Calculated properties

At the GFN1-xTB (tight binding) level, wurtzite beryllium telluride shows an elastic constant C44 of 49.74 GPa. When unstrained ScN (Fm-3m) is measured, the volume is 11.39 Å³/atom (diffraction). According to PBE, rock-salt scandium(III) nitride (biaxially strained by +2% in the (001) plane) has a cell volume per atom of 11.9 Å3/atom. At the BLYP level, rock-salt indium mononitride (space group Fm-3m) (remark: doubtful) shows a DOS within ~0.2 eV of E_F of 0.051 states/eV per atom. At the PBEsol level, lanthanum zinc titanate (space group R-3) (biaxially strained by -2% in the (0001) plane) shows a length of lattice vector a of 5.493 Å, a lattice parameter c of 13.57 Å, a density of 6.839 g/cm³, a ⟨d_NN⟩ of 2.027 Å, a minimum first-shell coordination distance d_min of Zn of 2.045 Å and a longest Zn–neighbour distance in the first coordination sphere of 2.045 Å. According to PBE, K2NiF4-type Sr2MoO4 (-1.2% uniaxial deformation along [110]) has a DOS within ~0.2 eV of E_F of 0.341 states/eV per atom. In the lab, Li6NBr3 (Fm-3m) shows a volume of 17.59 Å³/atom (diffraction). According to PBE, Li6NBr3 (space group I4/m) (started as Cm) has a cell volume per atom of 18.0 Å3/atom. According to LAK, Ba3Y2O5F2 (space group I4/mmm) has a formation enthalpy of -3.65 eV atom⁻¹. Experiment gives Si0.5Ge0.5 (diamond-type random alloy, Fd-3m) a highest zone-centre phonon of 490 cm⁻¹ (film, 300 K, Raman scattering). According to PET-OMAD-S (machine-learned potential), wurtzite Si0.5Ge0.5 (space group P63mc) (-4.5% strain along the [11-20] axis, no transverse cell relaxation) (remark: without LO-TO splitting) has an ω_max(Γ) of 421 cm⁻¹. Experimentally, unstrained LiCl (NaCl structure, Fm-3m) has a band gap of 9.5 eV (approximate value). At the GW (G0W0@PBEsol) level, rock-salt LiCl (space group Fm-3m) (+3% biaxial strain in the (110) plane) shows a calculated minimum direct band gap of 8.602 eV. At the PBE level, MnP-type nickel monogermanide ((001)-plane biaxial strain: +1.5%, cell clamped out of plane) shows a ⟨d_NN⟩ of 2.372 Å, a minimum first-shell coordination distance d_min of Ni of 2.372 Å and a longest Ni–neighbour distance in the first coordination sphere of 2.850 Å. According to PBEsol, ordered CdSe0.5S0.5 (space group P-4m2) (biaxially strained by -0.75% in the (001) plane) has a cell volume per atom of 26.4 Å3/atom. According to LDA, MgGaAlSe4 (space group I-4) (at 4 GPa) has a hole effective mass (harmonic mean over directions) of 0.379 mₑ.